{"compound": "mercury indium sulfide (HgIn2S4)", "space_group": "Fd-3m, No. 227", "method": "r2SCAN+rVV10", "V/N [Å³ per atom]": 23.1, "measured": "volume 22.57 Å³/atom (diffraction)"}
{"compound": "Na7Sb6S13", "space_group": "R-3, No. 148", "method": "r2SCAN+rVV10", "formation energy from the elements [eV/atom]": -0.81}
{"compound": "CoWSi", "space_group": "Cmcm, No. 63", "method": "r2SCAN+rVV10", "formation energy from the elements [eV/atom]": -0.38}
{"compound": "ThVO4", "space_group": "I41/amd", "method": "r2SCAN", "computed band gap [eV]": 0.42}
{"compound": "CrBe2LiO4", "space_group": "R-3m, No. 166", "method": "r2SCAN+U", "formation energy from the elements [eV/atom]": -2.66}
{"compound": "CoAl2O4", "space_group": "Fd-3m", "method": "PBE", "magnetization M [μB/atom]": 0.00}
{"compound": "BiSiS3", "space_group": "P2_1/c, No. 14", "method": "r2SCAN+rVV10", "density [g/cm3]": 4.83, "energy of cohesion [eV/atom]": 3.88}
{"compound": "Ru2NdGe2", "space_group": "I4/mmm, No. 139", "method": "PBE", "formation energy from the elements [eV/atom]": -0.64}
{"compound": "Al2TlTeBr5", "space_group": "P1, No. 1", "method": "HSEsol", "computed lowest direct bandgap [eV]": 4.43, "computed E_gap with SO coupling [eV]": 3.99, "density [g/cm3]": 4.16, "E_hull (compound itself excluded from the hull) [meV per atom]": 22}
{"compound": "ReCu3La4O12", "space_group": "Pmmn, No. 59", "method": "r2SCAN", "formation energy from the elements [eV/atom]": -2.48}
{"compound": "cesium hexafluoroniobate (CsNbF6)", "space_group": "R-3, No. 148", "method": "r2SCAN", "formation energy from the elements [eV/atom]": -3.43}
{"compound": "cesium beryllium phosphate (CsBePO4)", "space_group": "Pnma, No. 62", "method": "r2SCAN", "magnetization M [μB/atom]": 0.00}